Computed values

At the r2SCAN meta-GGA level, Ag$_2$BaRbTe$_4$ (I4mm) shows a G-modulus of 14 GPa and a Young's modulus of 36 GPa.
According to r2SCAN meta-GGA, AlNiSc (Imma) has a G-modulus of 73 GPa and a Young's modulus of 183 GPa.
At the r2SCAN meta-GGA level, Ce2RuIr3 (R-3m) (no spin) shows a G-modulus of 51 GPa and a Young's modulus of 142 GPa.
According to DFT (PBE), BNi (I4$_1$/amd) has a G-modulus of 103 GPa and a Young's modulus of 273 GPa.
At the r2SCAN+rVV10 level, tetragonal chalcocite (Cu$_2$S) shows a G-modulus of 33 GPa and a Young's modulus of 90 GPa.
According to r2SCAN meta-GGA, Ir$_2$Ni$_2$ReW (P2$_1$/m) has a G-modulus of 143 GPa and a Young's modulus of 374 GPa.
At the r2SCAN meta-GGA level, CoNb$_4$Si (P4/mcc) shows a G-modulus of 108.1 GPa and a Young's modulus of 275 GPa.
At the r2SCAN+rVV10 level, Au$_3$K$_3$Sb$_2$ (R-3m) shows a G-modulus of 11.9 GPa and a Young's modulus of 30.9 GPa.
At the r2SCAN+rVV10 level, PSi (P6$_3$/mmc) shows a G-modulus of 30.8 GPa and a Young's modulus of 74.4 GPa.
At the r2SCAN meta-GGA level, AuS$_3$Ta (Cmcm) shows a G-modulus of 49 GPa and a Young's modulus of 127 GPa.
According to r2SCAN+rVV10, Ag$_2$S (Cmcm) has a G-modulus of 10 GPa and a Young's modulus of 29 GPa.
According to r2SCAN meta-GGA, AlBMo MAB phase has a G-modulus of 154.5 GPa and a Young's modulus of 377 GPa. Experimentally, it has a shear modulus of 151.2 GPa (layered orthorhombic AlBMo, ceramic, 300 K, resonant ultrasound spectroscopy) and a Young's modulus of 372.9 GPa (layered orthorhombic AlBMo, ceramic, 300 K, resonant ultrasound spectroscopy).
At the r2SCAN meta-GGA level, Ta$_5$Ti$_3$V$_{16}$ (P-43m) shows a G-modulus of 21 GPa and a Young's modulus of 60 GPa.
According to r2SCAN+U, F$_6$LiMn$_2$ (Pc) has a G-modulus of 29 GPa and a Young's modulus of 77 GPa.
According to r2SCAN meta-GGA, cubic HfO$_3$Pb (Pm-3m) has a G-modulus of 94 GPa and a Young's modulus of 240 GPa.
At the r2SCAN meta-GGA level, CuHfNi$_4$ (F-43m) shows a G-modulus of 94 GPa and a Young's modulus of 245 GPa.
At the DFT (PBE) level, MgNiN (P42/mmc) shows a G-modulus of 50 GPa and a Young's modulus of 133 GPa.
According to r2SCAN meta-GGA, MgZr3Pd4 (Im-3m) has a G-modulus of 23 GPa and a Young's modulus of 66 GPa.
At the r2SCAN meta-GGA level, AlMo$_2$O$_8$Rb (P-3m1) shows a G-modulus of 29 GPa and a Young's modulus of 70 GPa.
According to DFT (PBE), BeAlB (F-43m) has a G-modulus of 129 GPa and a Young's modulus of 297 GPa.
According to r2SCAN+rVV10, CsNiBr3 (Pm-3m) has a G-modulus of 24.6 GPa and a Young's modulus of 61 GPa.
According to r2SCAN+rVV10, Co$_2$KO$_4$ (P2$_1$/m) has a G-modulus of 46 GPa and a Young's modulus of 121 GPa.
At the r2SCAN meta-GGA level, Fe$_2$Ge$_2$Mg (I4/mmm) shows a G-modulus of 32 GPa and a Young's modulus of 86.4 GPa.
According to r2SCAN meta-GGA, IrPt$_2$Si (C2/m) (no spin) has a G-modulus of 77 GPa and a Young's modulus of 210 GPa.
According to r2SCAN+rVV10, AlC$_2$KO$_6$ (R-3) has a G-modulus of 41 GPa and a Young's modulus of 104 GPa.
At the r2SCAN meta-GGA level, B$_4$Co$_4$Y (P4$_2$/nmc) (no spin) shows a G-modulus of 105 GPa and a Young's modulus of 276 GPa.
According to r2SCAN meta-GGA, AlCo$_2$Th$_2$ (C2/c) has a G-modulus of 30 GPa and a Young's modulus of 82 GPa.
At the r2SCAN+rVV10 level, AsAuBa$_2$ (Fm-3m) shows a G-modulus of 24.2 GPa and a Young's modulus of 60.8 GPa.
At the r2SCAN meta-GGA level, Be$_2$LuOs$_3$ (P6/mmm) (no spin) shows a G-modulus of 77 GPa and a Young's modulus of 207 GPa.
At the r2SCAN meta-GGA level, As$_2$Be$_2$Yb (P-3m1) shows a G-modulus of 52.7 GPa and a Young's modulus of 129 GPa.
According to r2SCAN meta-GGA, LiN$_6$Na (C2/m) (no spin) has a G-modulus of 13 GPa and a Young's modulus of 35 GPa.
According to r2SCAN meta-GGA, Ba$_3$BiLi$_3$Pb$_2$ (P-6m2) (no spin) has a G-modulus of 19 GPa and a Young's modulus of 46 GPa.